In<sub>4</sub>Sc<sub>2</sub>O<sub>9</sub> in P-3c1; r2SCAN's bands and phonons, by Fröhlich's formula; Fröhlich polaron coupling constant for the carrier type with stronger coupling, using phonons from r2SCAN 2.7
TaTiSb in I4/mmm; r²SCAN (remark: the magnetic order is undecided); net magnetic moment μ 0.0 μB per atom
cubic double perovskite MoYBa<sub>2</sub>O<sub>6</sub>; r²SCAN; highest magnetic moment on any atom 0.52 μ_B; spontaneous magnetization 0.08 T; magnitude of the spin polarization at the Fermi level 100 %; energetic preference for ferromagnetism over the lowest-lying alternative ordering 25 meV per magnetic atom
PtW in P4/mmm, (101)-oriented surface; RPBE; N adsorption energy (RPBE) -0.99 eV
Sn<sub>3</sub>Ni<sub>8</sub>Mn<sub>5</sub> in R-3m; r2SCAN+rVV10; shear modulus μ 42 GPa; modulus of elasticity in tension 116 GPa
C49 TiSi<sub>2</sub> in Cmcm; LDA; mean atomic volume 14 Å³/atom [experimental value: TiSi2 (Fddd): volume 14.14 Å³/atom (diffraction)]
Co<sub>15</sub>SiB<sub>16</sub> in Cm, (021)-oriented surface, spin-unpolarized; r²SCAN; γ<sub>surf</sub> 1.9 J/m²
Cu<sub>4</sub>Pd<sub>15</sub>Sc in P4/mmm, point defect N<sub>i</sub>; r²SCAN; single-atom nitrogen binding energy in the host -1.06 eV; excess volume of the cell with one added N atom over the pristine cell 8.6 Å3; net cell magnetic moment change ΔM for one added N atom 0.00 μ_B
monoclinic NbAlO<sub>4</sub>; HSE06; calculated E<sub>g</sub>^dir 5.36 eV
Hf<sub>7</sub>Ba<sub>2</sub>O<sub>16</sub> in R-3; DD-r2SCANH with spin-orbit coupling; minimum direct energy gap less the fundamental gap with the dielectric-dependent hybrid DD-r²SCANH 0.21 eV
Ag<sub>2</sub>RaGeS<sub>4</sub> in I-42m, (001)-oriented surface; the study of adsorption in HSE06 (starting from r2SCAN+rVV10's structures); ΔE<sub>ads</sub>(CO) at the HSE06 level -0.17 eV
TlNi3Se3 in R-3, (0001) surface, no spin; r²SCAN; γ<sub>surf</sub> 0.2 J/m²
scheelite-type ScVO4 in I41/a; PBE0; mean atomic volume 10 Å³/atom [experimental value: ScVO4 (I41/amd): volume 11.72 Å³/atom (diffraction)]
rutile TiO<sub>2</sub> in P4<sub>2</sub>/mnm; HSE06; calculated energy band gap 3.4 eV [experimental value: band gap 3.0 eV (rutile, direct)]
ordered Hf<sub>0.5</sub>Ti<sub>0.5</sub>Ru in P4/mmm, (110)-oriented surface; the study of adsorption in HSE06 (starting from r2SCAN's structures); E<sub>ads</sub>(H) from HSE06 -1.164 eV
Bi<sub>2</sub>Ba<sub>4</sub>O in I4/mmm, (001)-oriented surface; HSE06, as a correction to r2SCAN+rVV10 (remark: the crystal distorts in a learned potential); IP (HSE06, most stable facet) 3.67 eV; electron affinity χ calculated with HSE06 2.61 eV
CsCl-type CuY; PBEsol, harmonic; minimum PBEsol ω<sub>opt</sub> at Γ (< 0 if imaginary) 147 1/cm; PBEsol maximum zone-center phonon frequency without the nonanalytic term 147 1/cm; minimum phonon wavenumber over wave vectors that double the unit cell (DFT-PBEsol, negative when imaginary) 34 1/cm; largest imaginary phonon frequency from PBEsol (shown as negative, 0 if none) 0 1/cm; highest phonon frequency calculated with PBEsol 171 1/cm; ⟨ω<sub>ph</sub>⟩ from PBEsol 110 1/cm
half-Heusler LiGaSn in F-43m; r²SCAN; mass density 5.12 g cm⁻³; E<sub>hull</sub> (compound itself excluded from the hull) -50 meV/atom; cohesive energy (E<sub>coh</sub>) 2.87 eV per atom; electronic DOS g(E<sub>F</sub>) 0.03 per eV per atom
ZnCd<sub>2</sub>O<sub>3</sub> in Cmc2<sub>1</sub>, (010)-oriented surface; r²SCAN; γ<sub>surf</sub> 1.0 J/m²
ZnBa<sub>2</sub>Se<sub>3</sub> in Pnma; r²SCAN; ε<sub>elec</sub> from r2SCAN 5.56
AlTa2O6 in P42/mnm; r2SCAN+rVV10; shear modulus μ 130 GPa; modulus of elasticity in tension 336 GPa
Au<sub>2</sub>Mn in I4/mmm; r²SCAN; elongation of the crystal's equilibrium form 1.14; flatness of the equilibrium crystal habit 1; largest {hkl} Wulff area fraction 26 %; average surface energy γ<sub>avg</sub> of the Wulff particle 1.19 J/m²; E<sub>f</sub> of a 5 nm nanoparticle -0.143 eV per atom; sphericity (Wulff construction) 0.95
CrNb<sub>2</sub>Ti<sub>8</sub>Sb<sub>5</sub> in I422; PBEsol; B<sub>0</sub> 138 GPa
YHfAs2 in R-3m; r²SCAN; net magnetic moment μ 0.0 μB per atom
Ba5BeIr4O18 in P1; r²SCAN; heat of formation -1.8 eV per atom
CdBa<sub>2</sub>Te<sub>3</sub> in Pnma; r2SCANh; net magnetic moment μ 0.0 μB per atom
W<sub>2</sub>YLiO<sub>8</sub> in P2/c; r²SCAN; mass density 6.73 g cm⁻³; E<sub>hull</sub> (compound itself excluded from the hull) -13 meV/atom; cohesive energy (E<sub>coh</sub>) 6.45 eV per atom [experimental value: density 6.73 g/cm³ (wolframite type, single crystal)]
Ir<sub>3</sub>Si<sub>5</sub> in P2<sub>1</sub>/c, (10-1)-oriented surface; r²SCAN; electron work function 4.8 eV
AuYTe<sub>2</sub> in P3m1; r2SCAN+rVV10; calculated E<sub>g</sub>^dir 0.71 eV; calculated E<sub>g</sub>^SOC 0.54 eV
Al<sub>4</sub>RhNi<sub>3</sub> in P4/mmm; r²SCAN; shear modulus μ 98 GPa; modulus of elasticity in tension 250 GPa
GaTi<sub>4</sub>Si<sub>7</sub> in I-4m2; r²SCAN; heat of formation -0.5 eV per atom
ZnNi<sub>3</sub>Ti<sub>2</sub> in P6<sub>3</sub>/mmc; r²SCAN; mass density 7.30 g cm⁻³; E<sub>hull</sub> (compound itself excluded from the hull) 77 meV/atom; cohesive energy (E<sub>coh</sub>) 4.47 eV per atom; electronic DOS g(E<sub>F</sub>) 0.93 per eV per atom